DFT results

When HgZnSe2 (P3m1) is calculated with PBEsol, the V/N is 25.6 A^3/atom.
When fergusonite yttrium niobate (#15) is calculated with PBE, the relative permittivity ε$_r$ (electronic contribution, averaged over directions) is 4.764 and the directionally averaged long-wavelength refractive index is 2.183.
When the (001) facet of galena (lead sulfide) (thickness t = 14.6 Å) is calculated with PBE (remark: doubtful: it includes the strain energy of another functional's geometry), the γ$_{surf}$ is 0.17 J/m².
We ran r2SCAN on δ-MoN (P63mc) and found that its DOS within ~0.4 eV of E$_F$ is 0.382 states/eV per atom.
We ran PBEsol on In4SbP3 (P-43m) and found that its V/N is 27.6 A^3/atom.
When a nanosheet of TaZrS$_4$ (#10) (number of layers: 2) is calculated with PBE+D3(BJ), the nearest-neighbor distance averaged over all atoms is 2.485 Å, the height difference Δz between the highest and lowest atoms is 8.819 Å and the mean interlayer spacing ⟨d⟩ is 5.767 Å.
When a substitutional Sb impurity at the Se site in PtSe (#131) (1/16 substitution) is calculated with LDA, the DOS within ~0.4 eV of E$_F$ is 0.475 states/eV per atom.
When Zn4Se3S (P-43m) is calculated with PBEsol, the V/N is 21.6 A^3/atom.
We ran PBEsol on GaTaO4 (I41/amd) and found that its unit cell dimension a is 6.427 Å, its c-axis lattice parameter is 6.401 Å, its ρ$_{calc}$ is 7.905 g cm⁻³, its nearest-neighbor distance averaged over all atoms is 1.844 Å and its shortest nearest-neighbor distance is 1.810 Å.
We ran LDA on a substitutional C impurity at the N site (site 3 of 4) in germanium nitride (#159) (1/16 substitution) (remark: doubtful) and found that its cell spin magnetic moment is 0.333 Bohr magnetons and its largest on-site spin moment is 0.083 Bohr magnetons.
We ran PW91 on Fe$_2$Co$_3$ (#139) and found that its DOS within ~0.2 eV of E$_F$ is 0.671 states/eV per atom, its spin polarization near the Fermi level is -57.60 % and its largest on-site spin moment is 2.795 Bohr magnetons.
We ran PBEsol on Sn substituting for Al in wurtzite AlP (P63mc) (12.5% Sn) and found that its unit cell dimension a is 3.923 Å, its c-axis lattice parameter is 6.351 Å, its avg. dopant–NN distance (4 neighbors) is 2.553 Å and its change in average atomic volume is 3.048 %.
We ran PBEsol on a substitutional Sn impurity at the Al site (11-fold site) in Ti$_2$NbAl$_3$ (#164) (1/18 substitution) and found that its unit cell dimension a is 4.525 Å, its c-axis lattice parameter is 5.500 Å, its avg. dopant–NN distance (11 neighbors) is 2.894 Å and its change in average atomic volume is 0.984 %.
We ran PBE on the (100) facet of monoclinic cobalt monogermanide (thickness t = 11.6 Å) (remark: doubtful: the average over energy may be far from the value at the Fermi level itself, and can even change the other way) and found that its DOS within ~0.2 eV of E$_F$ is 0.743 states/eV per atom.
When a neutral Se vacancy (site 2 of 3) in TaMoSSe$_3$ (#156) (supercell size: 24 atoms, reference: pure elements) is calculated with PBE+D3(BJ), the ΔE$_f$ is 2.57 eV.
We ran RPBE on CoCu2 (I4/mmm) and found that its magnetic moment is 0.54 Bohr magnetons per atom.
We ran PBEsol on the (100) facet of Zr$_4$PtZn (#12) (thickness t = 5.4 Å) and found that its DOS within ~0.2 eV of E$_F$ is 1.454 states/eV per atom.
When a substitutional As impurity at the Te site (site 1 of 4) in MgCd$_3$Te$_4$ (#160) (6.25% As substitution) is calculated with r²SCAN+rVV10, the calculated largest gap near E$_F$ is 1.357 eV and the calculated gap between the highest occupied and lowest unoccupied levels is 0.000 eV.
When a neutral Si vacancy (next to 4 Ni, 2 Pt and 2 Si) in PtNiSi$_2$ (#26) (32-atom supercell) is calculated with PBEsol, the DOS within ~0.4 eV of E$_F$ is 0.257 states/eV per atom.
When a nanosheet of GeBi$_2$Te$_4$ (#166) (number of layers: 2) is calculated with HSE03, the calculated VBM–CBM gap is 0.89 eV. Measurements on bulk GeBi2Te4 (R-3m) find a band gap of 0.18 eV.
When the (010) facet of Sc$_2$InN$_3$ (#71) (thickness t = 4.5 Å) is calculated with PBEsol, the valence band maximum below the vacuum level is 4.17 eV.
We ran r2SCAN on Hf$_2$ZrS$_4$Te$_2$ (#12) (remark: doubtful) and found that its conduction-band effective mass is 0.66 m0.
We ran BLYP on rock salt tantalum carbide (#225) and found that its V/N is 11.6 A^3/atom. Experiment gives TaC (Fm-3m) a volume of 11.04 Å³/atom (diffraction).
We ran LDA on the (010) facet of orthorhombic calcium fluoride (thickness t = 3.6 Å) (remark: doubtful: it includes the strain energy of another functional's geometry) and found that its γ$_{surf}$ is 0.60 J/m². In the lab, CaF2 (phase not stated) shows a surface energy of 0.45 J/m² (78 K).
When As substituting for Bi in Bi2Pd (I4/mmm) (under -1.2% of biaxial strain in the (001) plane, 1 in 18) is calculated with vdW-DF-C09 (remark: doubtful: it includes the strain energy of another functional's geometry), the energy of substitution is 0.24 eV.
We ran PBE on In$_3$AlN$_4$ (#6) and found that its V/N is 14.5 A^3/atom.
When a neutral O vacancy in ScAgO$_2$ (#194) (supercell size: 32 atoms, reference: pure elements) is calculated with MACE-MPA-0 (machine-learned potential), the ΔE$_f$ is 4.99 eV.
When the (100) facet of monoclinic titanium monoxide (thickness t = 12.3 Å) is calculated with WC (remark: doubtful: it includes the strain energy of another functional's geometry), the γ$_{surf}$ is 2.41 J/m².
When S substituting for F in cubic SrF2 (Fm-3m) (1 in 16) is calculated with PBEsol, the cell spin magnetic moment is 1 Bohr magnetons and the largest on-site spin moment is 0.607 Bohr magnetons.
We ran RPBE on a sheet of HfSnS2Se2 (Pm) (1 layer) (remark: doubtful) and found that its workfunction is 5.72 eV.
We ran GLLB-SC on a thin film exposing the (110) face of mercury telluride (~14 Å thick, outermost Te replaced by Se) and found that its calculated VBM–CBM gap is 0.36 eV.
We ran PBE on the (11$\bar{2}$0) facet of Al$_2$NP (#160) (thickness t = 7.0 Å) and found that its calculated VBM–CBM gap is 1.35 eV.